Simulation summary

Q: What does DFT (r2SCAN) give for LiBO2 (lithium metaborate) (space group Pna21, #33)?
A: The ΔH_f is -2.54 eV atom⁻¹.
When LiBO2 (P21/c) is measured, the formation enthalpy is -1032.2 kJ/mol (298.15 K).

Task: estimate the DFT (PBE) result for BaAuSb (space group P63/mmc).
Answer: ρ_calc 7.93 g cm⁻³, E_compound − E_competing phases -159 meV atom⁻¹, cohesive energy per atom 3.48 eV atom⁻¹ and total DOS at the Fermi energy 0.04 per eV per atom

Q: What does DFT (PBE) give for Li2SO4·H2O (space group P21, #4)?
A: The mean atomic volume is 10.8 Å³ per atom.
Measurements on Li2SO4·H2O (P21) find a volume of 10.33 Å³/atom (diffraction).

Task: estimate the DFT (r2SCAN) result for KSCN (potassium thiocyanate) (space group Cm, #8).
Answer: magnetization M 0.00 μB per atom

Q: What does r²SCAN+U give for Mn3Na5O8 (space group P1, #1)?
A: The ρ_calc is 4.08 g cm⁻³ and the E_compound − E_competing phases is 56 meV atom⁻¹.

Q: What does r²SCAN+rVV10 give for Ba(OH)Cl (barium hydroxychloride) (space group Pnma, #62)?
A: The ρ_calc is 4.44 g cm⁻³, the E_compound − E_competing phases is -32 meV atom⁻¹ and the cohesive energy per atom is 4.59 eV atom⁻¹.

Task: estimate the DFT (PBEsol) result for ZrScMnF9 (space group P3m1, #156).
Answer: ρ_calc 2.94 g cm⁻³

Task: estimate the r²SCAN+U result for CrNiO3 (space group R-3, #148).
Answer: mean atomic volume 9.5 Å³ per atom